With optB88-vdW, we obtain for Ba2CuTeO6 (#12) a unit-cell edge length a of 10.392 Å, a cell parameter along the b axis of 5.739 Å, a unit-cell parameter c of 10.232 Å and a β angle of 107.19 degrees.

With DFT-PBE, we obtain for α-Zr (P63/mmc) a shear modulus (isotropic average) of 34.7 GPa, a tensile modulus (isotropic) of 92.7 GPa, a ν_iso of 0.335, a stiffness matrix element C11 of 145 GPa, a stiffness matrix element C12 of 62.6 GPa and a stiffness matrix element C13 of 66.3 GPa. In the lab, it shows a shear modulus of 35.8 GPa (polycrystal), a Young's modulus of 96.5 GPa (tempered at 650 F), a Poisson's ratio of 0.33 (hcp, polycrystal, 97.6% purity, textured), a C11 of 144 GPa (experimental value quoted from Landolt-Börnstein), a C12 of 72.8 GPa (hcp, single crystal, 298 K) and a C13 of 65.4 GPa (single crystal, 300 K).

With HSE06+D3, we obtain for SrB4O7 (Pmn21) an enthalpy of formation of -2.80 eV atom⁻¹. In the lab, it shows a formation enthalpy of -3332.6 kJ/mol (orthorhombic, 298 K).

Calculations on KYbSiS4 (#4) with revPBE+D3 yield a total magnetic moment per atom of 0.13 μB/atom.